Ta3Ru4Cu (Pmmm) / MACE-MPA-0 (machine-learned potential) / lowest optical phonon at the zone centre (negative if imaginary): 82.89 cm⁻¹
HgZnSeTe (#115) / PBEsol / volume: 28.2 Å³/atom
AgNiS2 (#194) / r2SCAN / lattice constant a: 3.360 Å / lattice constant c: 14.28 Å / density: 5.488 g/cm³ / mean distance to the nearest neighbour: 2.303 Å / shortest distance from Ag to its first shell of neighbours: 2.375 Å / longest distance from Ag to its first shell of neighbours: 2.375 Å
Mn2Hg2SeTe3 (#156) / r2SCAN / density of states within about 0.2 eV of the Fermi level: 0.040 states/eV per atom / spin polarisation near the Fermi level: 60.00 % / largest spin moment on one atom: 4.449 μB
Pb4CdS2Se3 (R3m), at 2 GPa / PBEsol / volume: 25.2 Å³/atom
TiMnO3 (R3c) / PET-OMat-S (machine-learned potential) / volume: 11.1 Å³/atom; vs experiment: TiMnO3 (R-3): volume 10.89 Å³/atom (diffraction)
KBe4As3 (#123) / HSE06 / mean electron mass: 0.38 m_e
FeSi (#14) / SevenNet-l3i5 (machine-learned potential) / volume: 11.0 Å³/atom
WCrNi (#74), +1% biaxial strain in the (010) plane / r2SCAN / volume: 12.5 Å³/atom
Mg2CuFeO3Se (#129) / optPBE-vdW / net moment: 0.43 μB/atom
CsTlIn2ICl3 (#6), on the lattice of RbTlIn2ICl3 / HSE12 / calculated band gap: 2.98 eV
Pd3TiTeSe7 (Cm), on the lattice of Pt3TiTeSe7 / LDA / density of states within about 0.4 eV of the Fermi level: 0.392 states/eV per atom
Cr2NbWN4 (#156) / r2SCAN / volume: 11.2 Å³/atom
KCu4S3 (#123), +2% biaxial strain in the (001) plane, other dimensions held / r2SCAN / calculated band gap: 0.00 eV; vs experiment: unstrained KCu4S3 (P4/mmm): band gap 0 eV (metallic, no gap)
scheelite-type BaMoO4, -3% biaxial strain in the (001) plane / r2SCAN / volume: 16.3 Å³/atom; vs experiment: unstrained BaMoO4 (I41/a): volume 16.67 Å³/atom (298 K, diffraction)
LiCd2InSe4 (#121), +1.5% biaxial strain in the (001) plane / PBE0 / calculated band gap: 2.64 eV